{"formula": "triclinic C6H7FO3", "sg": "P1", "xc": "r2SCAN+rVV10", "calculated energy gap [eV]": 5.4}
{"formula": "chalcopyrite CdGeAs2", "sg": "I-42d", "case": "+0.75% (110) biaxial strain", "xc": "PBEsol", "calculated energy gap [eV]": 0.0, "lab value": "unstrained CdGeAs2 (I-42d): band gap 0.57 eV"}